Simulation summary

compound	space group	system	functional	remark	result	experiment
WCrNi	No. 74	biaxially strained by +1% in the (010) plane	r²SCAN	-	density of states within about 0.2 eV of the Fermi level 1.107 states/eV per atom; energy relative to the unstrained cell 3.077 meV/atom; mean in-plane stress, positive in tension 4.009 GPa	-
MnZn2InN	P4/mmm	on the lattice of MnCo2InN	r²SCAN	-	magnetic moment 0.6 μB per atom	-
P₂O₂Te	No. 139	-	HSE	-	density of states within about 0.2 eV of the Fermi level 0.169 states/eV per atom	-
AuNi2InSn4	P-3m1	-	MACE-MPA-0 (machine-learned potential)	-	shear modulus (Hill average) 29.96 GPa; Young's modulus (Hill average) 79.28 GPa; elastic constant C11 111.6 GPa; elastic constant C12 55.16 GPa; elastic constant C13 52.74 GPa; elastic constant C33 129.7 GPa	-
BaRhBiO6	P-31c	-	r²SCAN	-	magnetic moment 0.2 μB per atom	-
Sn3Ge7Si2	Cm	-	TPSS	-	density of states within about 0.4 eV of the Fermi level 0.118 states/eV per atom	-
Rh₄AuPb₃	No. 123	-	r²SCAN	-	density 14.33 g/cm³; mean distance to the nearest neighbour 2.854 Å; lattice constant a 4.487 Å; lattice constant c 7.079 Å; mean distance from the Pb site to its 8 nearest neighbours 2.860 Å	-
Cu₂CdPbSeS₃	No. 1	-	GGA-PBEsol	-	volume 22 Å³ per atom	-
MnNi5	P-62m	-	MEAM (force field)	-	volume 11 Å³ per atom	-
Nb4Sn4BiSb3	I4mm	-	PET-OMat-S (machine-learned potential)	-	shear modulus (Hill average) 61.52 GPa; Young's modulus (Hill average) 153.5 GPa; elastic constant C11 213.0 GPa; elastic constant C12 26.74 GPa; elastic constant C13 53.70 GPa; elastic constant C33 219.8 GPa	-
Hg₂Be₂SeTe₃	No. 156	biaxially strained by +0.8% in the (101̄0) plane	r²SCAN-L	-	volume 28 Å³ per atom	-
manganese(II) sulfide (MnS)	No. 136	-	GGA-PBEsol	not the ground state	density of states within about 0.2 eV of the Fermi level 0.450 states/eV per atom; spin polarisation near the Fermi level -27.69 %; largest spin moment on one atom 4.258 μB	MnS (α, Fm-3m): ordered moment = 5 μB (for Mn, low temperature, neutron diffraction)
PbTiAs₂O₈	No. 12	-	GGA-PBEsol	-	median energy of the optical transitions 6.429 eV; hole mass (harmonic mean over directions) 0.962 m_e	-
MnFe₄Pt₃Ni₄	No. 47	-	r²SCAN	-	lattice constant a 3.641 Å; lattice constant b 3.728 Å; lattice constant c 11.25 Å; density 11.95 g/cm³; mean distance to the nearest neighbour 2.574 Å	-
Cd₃MgSe₄	No. 160	-	SCAN	-	electron effective mass 0.12 electron masses	-
α-tetrathiafulvalene (C₆H₄S₄)	No. 14	at 1.5 GPa	optB88-vdW	doubtful	electron effective mass 1.28 electron masses	-
Ag8Al	I4/mmm	-	EAM (force field)	-	lowest optical phonon at the zone centre (negative if imaginary) 89.49 cm⁻¹	-
InGa₃AsPSb₂	No. 24	-	GGA-PBEsol	-	formation energy -0.2 eV per atom	-
pyrite-type tin dioxide	-	-	r²SCAN	-	hole mass (harmonic mean over directions) 2.192 m_e	-
MgIn2HfO6	R-3	-1.5% uniaxial strain along [1-100]	r²SCAN	-	volume 12 Å³ per atom	-
Cs₄PtO₄	No. 12	biaxially strained by +1.5% in the (001) plane	OFR2	-	density of states within about 0.2 eV of the Fermi level 1.366 states/eV per atom	-
Nb3MoCu2Al6	P3m1	+3% shear strain between [11-20] and [0001]	r²SCAN	-	mean distance to the nearest neighbour 2.576 Å; shortest distance from Mo to its first shell of neighbours 2.816 Å; longest distance from Mo to its first shell of neighbours 3.176 Å	-
K₂SiAs₂	No. 72	-	DD-r²SCANH	-	calculated band gap 2.1 eV	-
Pt₄SeS₅Te₂	No. 1	-	rVV10	-	volume 21 Å³ per atom	-
PbTiP₂O₈	No. 12	-	MACE-MPA-0 (machine-learned potential)	-	lowest optical phonon at the zone centre (negative if imaginary) -38.10 cm⁻¹	-
Cs2LiLuI6	Fm-3m	-	PET-OMAD-S (machine-learned potential)	-	volume 40 Å³ per atom	-
Hf₂Sn₃S₄Se₆	No. 156	biaxially strained by +0.75% in the (0001) plane	r²SCAN+D3(BJ)	-	electron effective mass 0.56 electron masses	-
chalcopyrite silver gallium telluride	-	biaxially strained by +1.5% in the (001) plane	r²SCAN0	-	calculated smallest direct gap 1.980 eV	unstrained AgGaTe2 (chalcopyrite, I-42d): band gap = 1.32 eV (300 K)
Li₂SrGeSe₄	No. 121	at 1 GPa	GAM	-	median energy of the optical transitions 5.486 eV	-
Sr2MnO3	C2/c	-	r²SCAN	not the ground state	largest spin moment on one atom 4.275 μB	-
Ruddlesden-Popper Ba2SnO4	I4/mmm	-	SCAN	-	volume 16 Å³ per atom	volume = 16.17 Å³/atom (diffraction)
Li₂PdS₂	No. 36	-	GGA-PBEsol	doubtful; without LO-TO splitting	highest zone-center phonon 346 cm⁻¹	-